DFT results

cubic MgLaAuGa (space group F-43m) by PET-OMat-S (machine-learned potential) → longitudinal speed of sound in a polycrystal 3.123 km/s, transverse speed of sound in a polycrystal 1.202 km/s, elastic Debye temperature 142.6 K
MgTiCu4 (space group F-43m) by PET-MAD-S 1.6 (machine-learned potential) → longitudinal speed of sound in a polycrystal 5.359 km/s, transverse speed of sound in a polycrystal 2.859 km/s, elastic Debye temperature 399.7 K
NaCl-type InTe by PET-OMAD-S (machine-learned potential) → longitudinal speed of sound in a polycrystal 3.132 km/s, transverse speed of sound in a polycrystal 1.567 km/s, elastic Debye temperature 170.3 K; vs lab value: InTe (I4/mcm): Debye temperature 169 K (single crystal, calorimetric, T^3 term of the specific heat)
cubic FeNi7 (space group Fm-3m) by MACE-MPA-0 (machine-learned potential) → longitudinal speed of sound in a polycrystal 6.179 km/s, transverse speed of sound in a polycrystal 3.313 km/s, elastic Debye temperature 494.9 K
cubic MgYPdAu (space group F-43m) by PET-OMAD-S (machine-learned potential) → longitudinal speed of sound in a polycrystal 3.640 km/s, transverse speed of sound in a polycrystal 1.513 km/s, elastic Debye temperature 190.3 K
monoclinic InGa2BAs2P2 (space group Cm) by GGA-PBEsol → longitudinal speed of sound in a polycrystal 5.440 km/s, transverse speed of sound in a polycrystal 3.143 km/s, elastic Debye temperature 381.7 K
tetragonal Zn2PbGeP4 (space group I-4) by DFT-LDA → longitudinal speed of sound in a polycrystal 5.141 km/s, transverse speed of sound in a polycrystal 2.948 km/s, elastic Debye temperature 354.4 K
cubic Ca3HgF8 (space group Pm-3m) by DFT-LDA → longitudinal speed of sound in a polycrystal 5.586 km/s, transverse speed of sound in a polycrystal 2.797 km/s, elastic Debye temperature 397.8 K
orthorhombic Ti2NbMoN2 (space group Imm2) by GGA-PBEsol → longitudinal speed of sound in a polycrystal 6.477 km/s, transverse speed of sound in a polycrystal 3.245 km/s, elastic Debye temperature 466.7 K
Ga2AlP2As (space group Imm2) by GGA-PBEsol → longitudinal speed of sound in a polycrystal 6.000 km/s, transverse speed of sound in a polycrystal 3.450 km/s, elastic Debye temperature 413.4 K
cubic Cs2SrRuO6 (space group Fm-3m) by PET-OMat-S (machine-learned potential) → longitudinal speed of sound in a polycrystal 4.697 km/s, transverse speed of sound in a polycrystal 2.610 km/s, elastic Debye temperature 334.6 K
cubic Cu3AsSe4 (space group P-43m) by PET-OMat-S (machine-learned potential) → longitudinal speed of sound in a polycrystal 3.979 km/s, transverse speed of sound in a polycrystal 1.751 km/s, elastic Debye temperature 209.6 K; vs lab value: Cu3AsSe4 (I-42m): longitudinal speed of sound 3.5 km/s (298 K, ultrasound), transverse speed of sound 2.1 km/s (298 K, ultrasound); Cu3AsSe4 (sphalerite, F-43m): Debye temperature 169 K
monoclinic ordered Mg0.5Zn0.5BeSe0.5S1.5 (space group Cm) by GGA-PBEsol → longitudinal speed of sound in a polycrystal 6.156 km/s, transverse speed of sound in a polycrystal 3.305 km/s, elastic Debye temperature 419.1 K
Rb2InBiBrCl5 (space group P1) by GGA-PBEsol → longitudinal speed of sound in a polycrystal 2.505 km/s, transverse speed of sound in a polycrystal 1.168 km/s, elastic Debye temperature 119.8 K
orthorhombic ordered W0.5Mo0.5Rh (space group Cmmm) by GGA-PBEsol → longitudinal speed of sound in a polycrystal 6.166 km/s, transverse speed of sound in a polycrystal 3.459 km/s, elastic Debye temperature 471.6 K
Fe3TiSi2 (space group P-3m1) by GGA-PBEsol → longitudinal speed of sound in a polycrystal 8.191 km/s, transverse speed of sound in a polycrystal 4.779 km/s, elastic Debye temperature 713.3 K